{"compound": "ordered CdSe₀.₂₅Te₀.₇₅", "space_group": "Pm", "system": "biaxial ε∥ = -0.5%, (001) plane", "method": "DFT (PBEsol)", "remark": "without LO-TO splitting", "highest-frequency Γ mode without LO–TO splitting [cm⁻¹]": 176}
{"compound": "Cu1 Hf3 Ni2", "space_group": "P4/mmm", "method": "SevenNet-l3i5 (machine-learned potential)", "c44 [GPa]": 32.14, "VRH Poisson's ratio": 0.405, "polycrystalline longitudinal sound velocity [km/s]": 4.055, "transverse acoustic velocity vT in polycrystalline form [km/s]": 1.617, "ΘD (elastic) [K]": 214.3}
{"compound": "TaNiSi", "space_group": "F-43m", "method": "DFT (r2SCAN)", "cell volume per atom [Å³/atom]": 14.9}
{"compound": "C2 Hf1 Si1", "space_group": "P3m1", "system": "[0001] axis strained uniaxially by -1%", "method": "DFT (r2SCAN)", "average lateral strain [%]": 0.329}
{"compound": "Cu4 Fe1 S4", "space_group": "I4̄2m", "system": "[001] axis strained uniaxially by +2%", "method": "MACE-MPA-0 (machine-learned potential)", "ΔE vs. the undeformed cell [meV/atom]": 1.287, "uniaxial tensile stress (negative in compression) [GPa]": 1.247}
{"compound": "Sb1 Se1 Zr1", "space_group": "Immm", "method": "DFT (PBEsol)", "formation energy from the elements [eV atom⁻¹]": -0.98}
{"compound": "Au1 Br1 Rb2", "space_group": "R3̄m", "method": "revM11", "calculated E_gap [eV]": 7.11}
{"compound": "Ag1 C1 N1 O1", "space_group": "Cmcm", "system": "biaxial ε∥ = -0.8%, (010) plane", "method": "MACE-MPA-0+D3(BJ) (machine-learned potential)", "cell volume per atom [Å³/atom]": 15.4}
{"compound": "NiAg2SnTe4", "space_group": "I-42m", "method": "SevenNet-l3i5 (machine-learned potential)", "VRH shear modulus G [GPa]": 8.02, "polycrystalline Young's modulus (Hill) [GPa]": 22.77, "c11 [GPa]": 53.70, "c12 [GPa]": 46.84, "c13 [GPa]": 42.30, "c33 [GPa]": 52.43}
{"compound": "Pd1 Y1", "space_group": "Cmcm", "system": "[010] axis strained uniaxially by +2.4%", "method": "TPSS", "DOS within ~0.2 eV of EF [states/eV per atom]": 0.715, "mean Fermi speed [10⁵ m/s]": 4.598}
{"compound": "Al1 Ni1", "space_group": "P6/mmm", "method": "r²SCAN-L", "cell volume per atom [Å³/atom]": 13.8, "expt.": "Al1 Ni1 (Pm-3m): volume = 11.96 Å³/atom (diffraction)"}
{"compound": "ordered GaAs₀.₂Sb₀.₈", "space_group": "R3m", "method": "SG4", "calculated E_gap [eV]": 0.00, "expt.": "GaAs0.2Sb0.8 (alloy, F-43m): band gap = 0.68 eV (polycrystal, 300 K, optical)"}
{"compound": "ZrZnAl2", "space_group": "Cmmm", "method": "DFT (r2SCAN)", "DOS within ~0.4 eV of EF [states/eV per atom]": 0.248, "Γ-point frequency of the computational cell's topmost phonon branch [cm⁻¹]": 348.9}
{"compound": "Bi2 Pd1 Pt2", "space_group": "R3̄m", "system": "biaxial ε∥ = -1%, (0001) plane", "method": "DFT (LDA)", "cell volume per atom [Å³/atom]": 20.4}
{"compound": "C1 Ge1 Si2", "space_group": "P6₃mc", "method": "DFT (PBEsol)", "cell volume per atom [Å³/atom]": 15.0}
{"compound": "As1 Au1 Cu2 Te4", "space_group": "I4̄2m", "system": "with the lattice vectors of AgCu₂AsTe₄", "method": "MS-B86bl", "DOS within ~0.2 eV of EF [states/eV per atom]": 0.321}
{"compound": "As1 Be1 Li1", "space_group": "P6₃/mmc", "method": "WC", "DOS within ~0.2 eV of EF [states/eV per atom]": 0.120}
{"compound": "stannite Cu₂ZnGeS₄", "space_group": "I4̄2m", "method": "DFT (r2SCAN)", "ρ [g/cm^3]": 4.408, "nearest-neighbor distance averaged over all atoms [Å]": 2.274, "a [Å]": 5.281, "cell parameter along the c axis [Å]": 10.62, "mean nearest-neighbour (NN) distance of sulfur for a coordination number of 4 [Å]": 2.292, "expt.": "density = 4.354 g/cm³ (stannite, 300 K, X-ray), a = 5.342, c = 10.513 Å (stannite, 300 K)"}
{"compound": "Bi2 Na2 O2 S1 Se1", "space_group": "P4mm", "system": "[001] axis strained uniaxially by +0.75%", "method": "r²SCAN+D4", "ΔE vs. the undeformed cell [meV/atom]": 0.258, "uniaxial tensile stress (negative in compression) [GPa]": 0.583}
{"compound": "Co1 N1 Zn3", "space_group": "P4/mmm", "system": "[001] axis strained uniaxially by -2%", "method": "PBEsol+DMFT", "maximum PM-phase persistent d-shell moment [Bohr magnetons]": 0.346, "largest equal-time local magnetic moment of any d shell [Bohr magnetons]": 1.448, "mass enhancement m*/m": 1.502}
{"compound": "As1 Mg1 Pt5", "space_group": "P4/mmm", "method": "MACE-MPA-0 (machine-learned potential)", "frequency of the lowest Γ-point optical mode (negative values denote imaginary frequencies) [cm⁻¹]": 66.64}
{"compound": "SrRuTeO6", "space_group": "P312", "method": "mBJ", "remark": "doubtful", "average electron effective mass [m_0]": 4.44}
{"compound": "Bi1 Sb1 Te3", "space_group": "Pmn2₁", "method": "r²SCAN+D3(BJ)", "orientationally averaged effective hole mass (harmonic average) [m_0]": 0.367, "expt.": "Bi1 Sb1 Te3 (R-3m): hole mass = 0.14 m_e (single crystal, cyclotron mass, p-type metallic sample, Shubnikov-de Haas oscillations)"}
{"compound": "MgY2F8", "space_group": "C2/m", "system": "+1.5% uniaxial strain along [010]", "method": "DFT (r2SCAN)", "frequency of the lowest Γ-point optical mode (negative values denote imaginary frequencies) [cm⁻¹]": 114.5, "mean electronic dielectric constant ε∞": 2.252, "isotropically averaged refractive index n(λ → ∞)": 1.500}
{"compound": "ordered Mg₀.₇₅Cd₀.₂₅Se", "space_group": "P4̄m2", "method": "hybrid DFT (HSE06)", "calculated direct gap Eg,dir [eV]": 2.898}
{"compound": "Fe2 Ni1 W1", "space_group": "P4/mmm", "method": "DFT (PBEsol)", "DOS within ~0.2 eV of EF [states/eV per atom]": 0.901, "mean Fermi speed [10⁵ m/s]": 2.486, "spin polarization around the Fermi energy [%]": -27.12, "VRH shear modulus G [GPa]": 124.3, "polycrystalline Young's modulus (Hill) [GPa]": 317.7, "c11 [GPa]": 392.4}
{"compound": "ZrTiTe4", "space_group": "P2/m", "system": "+3.6% shear strain between [010] and [100]", "method": "r²SCAN+rVV10", "calculated E_gap [eV]": 0.00}
{"compound": "C5 Si4 Zr1", "space_group": "I4̄", "system": "with the lattice vectors of TiSi₄C₅", "method": "GFN1-xTB (tight binding)", "calculated E_gap [eV]": 1.59}
{"compound": "Al4 As4 Cd1 S1", "space_group": "R3m", "method": "SevenNet-l3i5 (machine-learned potential)", "c44 [GPa]": 23.73, "VRH Poisson's ratio": 0.308, "polycrystalline longitudinal sound velocity [km/s]": 5.075, "transverse acoustic velocity vT in polycrystalline form [km/s]": 2.672, "ΘD (elastic) [K]": 308.4}
{"compound": "Cu3 In3 Se8 Si1", "space_group": "P4̄", "method": "hybrid DFT (HSE06)", "frequency of the lowest Γ-point optical mode (negative values denote imaginary frequencies) [cm⁻¹]": 51.94}
{"compound": "SrCu2GeSi", "space_group": "I4mm", "system": "on the lattice of SrAg2GeSi", "method": "DFT (PBEsol)", "phonon-limited basal-plane resistivity at 300 K [μΩ cm]": 22.35, "c-axis resistivity due to electron-phonon scattering at 300 K [μΩ cm]": 13.08, "electron-phonon coupling strength λ": 0.450, "electron mean free path (EMFP) at 300 K [nm]": 7.867}
{"compound": "Ca3 Hf2 Sb6 Zr1", "space_group": "Cm", "method": "hybrid DFT (HSE06)", "cell volume per atom [Å³/atom]": 28.5}